First-principles data

With r2SCAN, we obtain for trigonal Sc3HfC2S2 [P3m1] a unit cell dimension a of 3.428 angstrom, a length of lattice vector c of 11.95 angstrom, a D_calc of 5.485 g/cm³, a mean distance to the closest neighbouring atom of 2.394 angstrom and a shortest interatomic distance d_min of 2.287 angstrom.
With r2SCAN+D3(BJ), we obtain for chlorine on the tellurium site in tetradymite-type Sb2SeTe2 [R-3m] (1 out of 14) a unit cell dimension a of 4.233 angstrom, a length of lattice vector c of 30.04 angstrom, a mean dopant–neighbour distance over the 3 closest atoms of 2.993 angstrom and a per-atom volume change ΔV/V0 of -0.077 %.
With r2SCAN, we obtain for monoclinic La2AgP2O [C2/m] a unit cell dimension a of 15.31 angstrom, a unit-cell edge length b of 4.341 angstrom and a length of lattice vector c of 10.15 angstrom.
Calculations on silver on the titanium site in trigonal Ti2WRu6Al3 [P-3m1] (1 out of 6) with r2SCAN yield a unit cell dimension a of 4.300 angstrom, a length of lattice vector c of 10.51 angstrom, a mean dopant–neighbour distance over the 14 closest atoms of 2.817 angstrom and a per-atom volume change ΔV/V0 of 0.242 %.
Calculations on sulfur on the fluorine site (site 1 of 2) in tetragonal Cd4OF6 [P4_2/nmc] (1 out of 24) with HSE06 yield a unit cell dimension a of 7.574 angstrom, a length of lattice vector c of 5.529 angstrom, a mean dopant–neighbour distance over the 4 closest atoms of 2.521 angstrom and a per-atom volume change ΔV/V0 of 2.483 %.
With PBEsol, we obtain for trigonal DyAl2Si2 [P-3m1] (remark: not the ground state) a unit cell dimension a of 4.143 angstrom, a length of lattice vector c of 6.603 angstrom, a D_calc of 4.613 g/cm³, a mean distance to the closest neighbouring atom of 2.577 angstrom and a shortest interatomic distance d_min of 2.490 angstrom. Experimentally, it has a = 4.185, c = 6.569 Å (diffraction).
Calculations on cadmium on the zinc site in orthorhombic YInZnS3 [Cmcm] (1 out of 6) with r2SCAN yield a unit cell dimension a of 3.972 angstrom, a unit-cell edge length b of 14.06 angstrom, a length of lattice vector c of 10.59 angstrom, a mean dopant–neighbour distance over the 4 closest atoms of 2.540 angstrom and a per-atom volume change ΔV/V0 of 0.556 %.
With r2SCAN+D3(BJ), we obtain for monoclinic TaMoS3Te [P2/m] a unit cell dimension a of 5.794 angstrom, a unit-cell edge length b of 3.217 angstrom and a length of lattice vector c of 13.07 angstrom.